Simulation summary

Formula & Symmetry & Case & Theory & Remark & Result & expt. \\
\hline
TiSn$_3$S$_7$Te & #156 & - & r²SCAN+rVV10 & - & DOS near E$_F$ (about ±0.4 eV) 0.267 states/eV per atom & - \\
RuO$_4$ & #15 & at 1.5 GPa & HSE06+D3 & - & calculated band gap 3.74 eV & - \\
CaFeIrGe$_2$ & #119 & - & SevenNet-l3i5 (machine-learned potential) & - & G$_{Hill}$ 36.95 GPa; Young's modulus E in the Hill approximation 97.42 GPa; second-order elastic constant C$_{11}$ 137.2 GPa; second-order elastic constant C$_{12}$ 59.10 GPa; second-order elastic constant C$_{13}$ 68.47 GPa; second-order elastic constant C$_{33}$ 138.3 GPa & - \\
Mg$_3$LaHf$_2$ & #123 & - & SevenNet-l3i5 (machine-learned potential) & - & formation energy 0.15 eV/atom & - \\
Ba$_3$HfMn$_2$O$_9$ & #164 & shear strain of +3% between the [0001] and [11$\bar{2}$0] directions & PBEsol & - & net spin moment 0.00 μB per atom & - \\
BiO$_2$ & #15 & (100)-plane biaxial strain: -1.5% & r²SCAN & - & E$_{strained}$ − E$_{unstrained}$ 4.218 meV per atom; average of the two in-plane principal stresses (tension taken as positive) -2.871 GPa & - \\
Ta$_2$Fe$_3$Ni$_4$ & #12 & - & vdW-DF-cx & - & calculated band gap 0.00 eV & - \\
SrYCuS2Se & Cmcm & - & r²SCAN & - & hole effective mass (harmonic mean over directions) 0.644 mₑ & - \\
V$_6$WFe & #38 & (001)-plane biaxial strain: +0.5% & PBEsol & - & calculated band gap 0.00 eV & - \\
Pd2AlSn & P21/c & -1.6% uniaxial strain along [001] & r²SCAN & - & calculated band gap 0.00 eV & - \\
C$_2$H$_2$Cl$_4$ & #14 & at 2 GPa & evGW0@r²SCAN & - & calculated lowest direct band-gap energy E$_{dir}$ 8.543 eV & - \\
CdZrN$_2$ & #156 & in the ZnZrN$_2$ lattice & vdW-DF3-opt1 & - & CBM effective mass 0.42 mₑ & - \\
CsHS & #11 & - & vdW-DF2 & - & CBM effective mass 0.38 mₑ & - \\
In$_2$Te & #63 & at 1 GPa & HSE06 & - & volume per atom 30.0 Å³/atom & - \\
C$_2$H$_6$Zn & #14 & - & rVV10 & doubtful & hole effective mass (harmonic mean over directions) 2.023 mₑ & - \\
Cr$_3$C$_2$ & #63 & (001)-plane biaxial strain: +1% & PET-MAD-S 1.6 (machine-learned potential) & - & volume per atom 8.9 Å³/atom & unstrained Cr3C2 (Pnma): volume 9.02 Å³/atom (diffraction) \\